Mn6FeGe2 in P42/mnm by DFT (r2SCAN) -> cell volume per atom 14 Å3/atom
LiAuF4 in P21/c by DFT (r2SCAN) -> cell volume per atom 12 Å3/atom [experimental value: LiAuF4 (C2/c): volume 12.22 Å³/atom (diffraction)]
Bi<sub>4</sub>NiCoO<sub>8</sub> in P4cc by r2SCAN+U -> cell volume per atom 15 Å3/atom
Na3Tl5S8 in P422 by DFT (r2SCAN) -> cell volume per atom 24 Å3/atom
KAs2BrCl6 in Cmc21 by r2SCAN+rVV10 -> cell volume per atom 29 Å3/atom
vacancy-ordered double perovskite Cs<sub>2</sub>HfBr<sub>6</sub> by HSEsol -> cell volume per atom 36 Å3/atom
FeBeSi in P4/nmm by DFT (r2SCAN) -> cell volume per atom 10 Å3/atom
Cs2TiTeSe2 in Cmcm by HSEsol -> cell volume per atom 35 Å3/atom
Cs₄PtCl₂ in I4/mmm, tetragonal by r2SCAN+rVV10 -> cell volume per atom 39 Å3/atom
K2Ca3Bi3 in P63/mcm by DFT-PBE -> cell volume per atom 37 Å3/atom
Ag<sub>6</sub>V<sub>2</sub>F<sub>9</sub> in P1 by r2SCAN+U -> cell volume per atom 14 Å3/atom
K<sub>3</sub>Ag<sub>2</sub>Cu<sub>2</sub>O<sub>8</sub> in P-1 by DFT (r2SCAN) -> cell volume per atom 16 Å3/atom
LiTlSe<sub>2</sub> in P-3m1 by HSEsol -> cell volume per atom 22 Å3/atom
SiH<sub>3</sub>F<sub>3</sub>·H<sub>2</sub>O in P2<sub>1</sub> by DFT (r2SCAN) -> cell volume per atom 11 Å3/atom
CuZnFe<sub>4</sub>O<sub>8</sub> in Cm by r2SCAN+U -> cell volume per atom 11 Å3/atom
Au₃RhCl₆ in C2/m, monoclinic by r2SCAN+rVV10 -> cell volume per atom 22 Å3/atom
KCoO<sub>2</sub> in P4/nmm by DFT (r2SCAN) -> cell volume per atom 14 Å3/atom [experimental value: volume 14.36 Å³/atom (diffraction)]
Cs<sub>2</sub>NaCeF<sub>6</sub> in Fm-3m by r2SCAN+U -> cell volume per atom 20 Å3/atom
BeCN2 in I-4m2 by DFT (r2SCAN) -> cell volume per atom 9 Å3/atom
NaHF2 in I-42d by DFT-PBE -> cell volume per atom 17 Å3/atom [experimental value: NaHF2 (R-3m): volume 11.98 Å³/atom (diffraction)]
Mn<sub>2</sub>FeCo<sub>3</sub>Si<sub>3</sub> in Amm2 by DFT (r2SCAN) -> cell volume per atom 12 Å3/atom
SrAgSb in P63/mmc by DFT-PBE -> cell volume per atom 29 Å3/atom [experimental value: volume 27.93 Å³/atom (diffraction)]
LaTiO3 in R-3c by r2SCAN+U -> cell volume per atom 13 Å3/atom [experimental value: LaTiO3 (Pm-3m): volume 12.05 Å³/atom (diffraction)]
CaPt<sub>4</sub>B<sub>4</sub> in P4<sub>2</sub>/n by DFT (r2SCAN) -> cell volume per atom 14 Å3/atom